Within HISS, Sc2SeP [R-3m] is found to have a computed band-gap energy of 0.00 eV. Within r²SCAN, WPdPt [No. 63] (+2.4% biaxial strain in the (100) plane) (remark: without LO-TO splitting) is found to have a highest optical phonon frequency at Γ of 208 cm^-1. Within r²SCAN, CsO4I [No. 216] (remark: without LO-TO splitting) is found to have a highest optical phonon frequency at Γ of 854 cm^-1. MoWO5 [No. 38] was studied in r²SCAN, where its heat of formation equals -2.14 eV atom⁻¹. Within LAK, Sc2O2S [No. 164] (-3% uniaxial strain along [0001]) is found to have a computed band-gap energy of 2.94 eV. HfIrAuIn [No. 216] was studied in AM05, where its near-Fermi-level density of states (DOS, window half-width ≈ 0.2 eV) equals 0.543 states/eV per atom and its ⟨vF⟩ equals 5.385 10⁵ m/s. Within r²SCAN+rVV10, TiRuCu4 [No. 216] is found to have an average volume per atom of 12.4 Å3/atom. Within GGA-PBEsol, Lu2PtAg [No. 123] is found to have a near-Fermi-level density of states (DOS, window half-width ≈ 0.2 eV) of 0.558 states/eV per atom, a ⟨vF⟩ of 6.516 10⁵ m/s, a GH of 37.08 GPa, an isotropic Young's modulus in the Voigt–Reuss–Hill (VRH) scheme of 99.63 GPa, a second-order elastic constant C11 of 145.8 GPa and a second-order elastic constant C12 of 91.78 GPa. K2ZnO2 [No. 72] was studied in GW (G0W0 from r²SCAN), where its computed band-gap energy equals 4.12 eV. ordered Si0.1Ge0.9 [No. 119] (-1.6% uniaxial strain along [110]) was studied in GGA-PBEsol, where its strain energy equals 1.718 meV/atom and its applied uniaxial stress (σ > 0 for tension) equals -1.510 GPa. Within GGA-PBEsol, rock-salt PbTe [Fm-3m] (+2.4% uniaxial strain along [111]) is found to have a strain energy of 2.424 meV/atom and an applied uniaxial stress (σ > 0 for tension) of 0.987 GPa. Within PET-MAD-S 1.6 (machine-learned potential), InAl5P4As2 [No. 156] is found to have a second-order elastic constant C44 of 35.83 GPa, a Voigt-Reuss-Hill Poisson ratio ν_VRH of 0.263, a calculated Vickers hardness (empirical relation) of 6.164 GPa, a polycrystalline longitudinal elastic wave velocity vl of 6.230 km/s, an aggregate shear-wave velocity VS of 3.531 km/s and a θD^el of 416.4 K. Within rigid-ion Morse (force field), Mg2ZrTiO6 [No. 12] is found to have an average volume per atom of 11.1 Å3/atom. In the lab, NbN (P-6m2) shows a volume of 10.44 Å³/atom (diffraction). WC-type NbN was studied in SevenNet-l3i5 (machine-learned potential), where its average volume per atom equals 11.1 Å3/atom. Experiment gives LaPt (Cmcm) a = 3.974, b = 11.037, c = 4.558 Å (on the paper's own axes). LaPt [No. 63] was studied in GGA-PBEsol, where its theoretical density equals 11.39 g/cc, its average nearest-neighbor distance equals 3.004 Å, its lattice parameter a equals 3.945 Å, its length of lattice vector b equals 10.98 Å, its cell length c equals 4.493 Å and its average distance from the La site to its 9 nearest neighbors equals 3.215 Å. Within HSE, HfRu2As2 [No. 139] is found to have an average volume per atom of 16.1 Å3/atom. HfWN2 [No. 187] was studied in PET-OMAD-S (machine-learned potential) (remark: without LO-TO splitting), where its highest optical phonon frequency at Γ equals 588 cm^-1. Measurements on MgO (Fm-3m) find a volume of 9.34 Å³/atom (diffraction). Within GGA-PBEsol, rock-salt MgO is found to have an average volume per atom of 9.3 Å3/atom. Pd3Au [I4/mmm] (at 4 GPa) was studied in SevenNet-0 (machine-learned potential) (remark: without LO-TO splitting), where its highest optical phonon frequency at Γ equals 171 cm^-1. AgGa3As2Se2 [No. 115] (on the lattice of AgAl3As2Se2) was studied in DFT-LDA, where its computed band-gap energy equals 0.00 eV. HfAg [No. 11] was studied in HSE, where its computed band-gap energy equals 0.00 eV. Within HISS, B4N2PAs [No. 156] is found to have a second-order elastic constant C44 of 173.6 GPa, a Voigt-Reuss-Hill Poisson ratio ν_VRH of 0.177, a calculated Vickers hardness (empirical relation) of 28.75 GPa, a polycrystalline longitudinal elastic wave velocity vl of 10.92 km/s, an aggregate shear-wave velocity VS of 6.838 km/s and a θD^el of 1077 K. As measured, ZrNi2Si2 (I4/mmm) has a = 3.75, c = 9.68 Å (diffraction). Within r²SCAN, ZrNi2Si2 [I4/mmm] is found to have a theoretical density of 6.484 g/cc, an average nearest-neighbor distance of 2.381 Å, a lattice parameter a of 3.751 Å, a cell length c of 9.642 Å and an average distance from the Zr site to its 16 nearest neighbors of 2.975 Å. Within r²SCAN, Li6SbO5I [No. 216] is found to have a theoretical density of 3.661 g/cc, an average nearest-neighbor distance of 2.029 Å, a lattice parameter a of 8.759 Å and an average distance from the Sb site to its 4 nearest neighbors of 1.875 Å.